Calculated properties

B2 TiZn, (110)-oriented surface, 6.6 Å thick film
functional: DFT (PBEsol)
work function φ: 4.43 eV

Pt5NiGe3Si (space group Amm2), (010)-oriented surface, 6.9 Å thick film
functional: DFT (r2SCAN)
work function φ: 4.93 eV

Al2NP (space group R-3m), (11-20)-oriented surface, 6.3 Å thick film
functional: DFT (PBEsol)
remark: doubtful
work function φ: 4.39 eV

AlCu (space group R-3m), (10-11) surface, 9.6 Å film
functional: rev-vdW-DF2
work function φ: 4.41 eV

ZnO, (110) film, about 10 Å thick, with Cu for the outermost Zn
functional: DFT (PBE)
work function φ: 5.76 eV

In, (001) film, about 12 Å thick
functional: DFT (PBE)
work function φ: 3.78 eV

TaWS4 (space group Cm), sheet, 2 layers
functional: MS2
work function φ: 5.82 eV

γ-iron disilicide, (111)-oriented surface, 15.6 Å thick film
functional: RPBE
work function φ: 4.84 eV
lab value: FeSi2 (Cmce): work function = 4.7 eV (film, ultraviolet photoelectron spectroscopy)

WMoGe2Si2 (space group C2/m), (100)-oriented surface, 12.0 Å thick film
functional: optB86b-vdW
work function φ: 4.58 eV

WSTe (space group R3m), freestanding sheet, 4L
functional: DFT-LDA
remark: doubtful
work function φ: 3.30 eV

Hf3C2N (space group Immm), (001) surface, 19.4 Å film
functional: DFT (PBEsol)
work function φ: 3.79 eV

rutile ruthenium dioxide, (001)-oriented surface, 10.8 Å thick film
functional: DFT (PBE)
work function φ: 4.38 eV
lab value: RuO2 (P42/mnm): work function = 4.8 eV

NaCl-type scandium antimonide, (001)-oriented surface, 11.8 Å thick film
functional: RPBE
work function φ: 4.22 eV

TiNbGe2Si2 (space group C2), (100)-oriented surface, 8.6 Å thick film
functional: DFT (PBE)
work function φ: 4.21 eV

RuNiAl2, (110)-cut slab, film thickness ~10 Å
functional: DFT (PBE)
work function φ: 4.94 eV

ScSbSTe2 (space group R3m), freestanding sheet, 3L
functional: DFT-LDA
remark: doubtful
work function φ: 3.34 eV

NbSnS2Se2 (space group Cm), freestanding sheet, 1-layer-thick film
functional: PW91
remark: doubtful
work function φ: 5.39 eV

β-tungsten diphosphide, (010)-oriented surface, 22.3 Å thick film
functional: DFT (PBEsol)
work function φ: 4.95 eV

Y3Ru (space group Pnma), (010)-oriented surface, 9.1 Å thick film
functional: DFT (r2SCAN)
work function φ: 2.69 eV

Pd4Se (space group P-421c), (001)-oriented surface, 8.5 Å thick film
functional: DFT (r2SCAN)
work function φ: 4.76 eV

IrAl, (110)-cut slab, ~11 Å thick, outermost Al replaced by Pt
functional: DFT (r2SCAN)
work function φ: 5.68 eV

CoNiSi4 (space group P4/mmm), (101) surface, 9.2 Å film
functional: DFT (PBEsol)
work function φ: 5.07 eV

Ni2CuSn (space group Ama2), (100)-oriented surface, 4.3 Å thick film
functional: RPBE
work function φ: 4.31 eV

MnP, (100) film, about 8 Å thick, with As for the outermost P
functional: DFT (PBE)
work function φ: 4.65 eV